First-principles data

wurtzite CdSe (11-20) in No. 186, 6.4 Å film / PBEsol+D3(BJ) / ionization potential: 5.9 eV; vs measured: CdSe (P63mc): ionisation energy = 6.62 eV (photoemission)
4H-SiC (10-10) in No. 186, 10.7 Å film, hydrogen-capped / HSE06@PBE / ionization potential: 5.6 eV
CoLaSi (100) in No. 129, 6.0 Å film / optB86b-vdW (remark: doubtful: it includes the strain energy of another functional's geometry) / specific surface energy: 1.4 J/m^2
Mn<sub>2</sub>ThGe<sub>2</sub> in No. 139 / r²SCAN (remark: doubtful: the result may owe much to the strain of another method's geometry) / magnetic moment per atom: 1.3 μB per atom
monoclinic HfO<sub>2</sub> (010) in No. 14, 5.2 Å film / GGA-PBEsol / electron affinity: 1.9 eV; vs measured: HfO2 (phase not stated): electron affinity = 2.5 eV
K2NiF4-type SnBa<sub>2</sub>O<sub>4</sub> (001), 13.3 Å film / GGA-PBEsol / avg. NN distance r<sub>NN</sub>: 2.257 angstrom / film thickness (nucleus to nucleus): 10.75 angstrom / shortest interatomic distance d<sub>min</sub>: 2.047 angstrom
SnGe in No. 216 / PET-OMat-S (machine-learned potential) / V/N: 30 Å^3/atom
zinc-blende NbN in F-43m, (110) surface, 10.1 Å film / r²SCAN / D(E) averaged from about 0.2 eV below to about 0.2 eV above E<sub>F</sub>: 0.532 states/eV per atom
GeSi2C2Sn in P3m1 / GGA-PBE (remark: doubtful: it includes the strain energy of another functional's geometry) / E<sub>form</sub>: 0.5 eV/atom
PdSeS (100) in No. 29, 8.5 Å film / GGA-PBEsol / specific surface energy: 0.7 J/m^2
PtGe<sub>2</sub> (001) in No. 58, 4.4 Å film / r²SCAN / avg. NN distance r<sub>NN</sub>: 2.469 angstrom / film thickness (nucleus to nucleus): 3.026 angstrom / shortest interatomic distance d<sub>min</sub>: 2.454 angstrom
TiWO<sub>4</sub> (010) in No. 65, 10.4 Å film / GGA-PBE / specific surface energy: 0.8 J/m^2
β-Nb2N in P-31m, neutral N vacancy (site 1 of 2), 27-atom cell, Nb-rich / GGA-PBEsol / defect formation energy: 0.5 eV
Ge<sub>3</sub>SiO<sub>8</sub> in No. 47 / GGA-PBE / V/N: 9 Å^3/atom
Pt<sub>4</sub>SeS<sub>7</sub>, 2D sheet / GGA-PBE (remark: doubtful) / electron affinity: 4.7 eV
Mo<sub>2</sub>WNbSe<sub>8</sub> in No. 25 / GFN1-xTB (tight binding) / D(E) averaged from about 0.4 eV below to about 0.4 eV above E<sub>F</sub>: 0.357 states/eV per atom
Al<sub>2</sub>GaInN<sub>4</sub> in No. 82, neutral vacant Ga site, 40-atom cell / r2SCAN+D3(BJ) / total spin moment per cell: 3 μB / highest spin moment of any atom: 0.474 μB
C49 TiSi<sub>2</sub> (001), 9.0 Å film / GGA-PBEsol / D(E) averaged from about 0.2 eV below to about 0.2 eV above E<sub>F</sub>: 0.367 states/eV per atom
MgZnIn4O8 in F-43m / SevenNet-0 (machine-learned potential) / V/N: 13 Å^3/atom
rock-salt RbBr in Fm-3m, (001) surface, 17.0 Å film / DFT-LDA / electron affinity: 1.3 eV
Ti<sub>2</sub>Zr<sub>2</sub>C<sub>3</sub>N in No. 160 / PET-OMat-S (machine-learned potential) / E<sub>form</sub>: -1.1 eV/atom
β-Sn<sub>3</sub>N<sub>4</sub> (0001), 3.5 Å film / GGA-PBE / avg. NN distance r<sub>NN</sub>: 2.037 angstrom / film thickness (nucleus to nucleus): 3.041 angstrom / shortest interatomic distance d<sub>min</sub>: 2.023 angstrom
PbBiK in No. 74 / PET-OMat-S (machine-learned potential) (remark: doubtful: the cell and its end members may not have kept one structure) / ΔE<sub>mix</sub> vs. Fd-3m KBi<sub>2</sub> and Fd-3m KPb<sub>2</sub>: -19.07 meV per atom
ThO<sub>2</sub> in No. 139, under -2% of biaxial strain in the (001) plane / GGA-PBEsol / a: 3.854 angstrom / unit-cell parameter c: 5.630 angstrom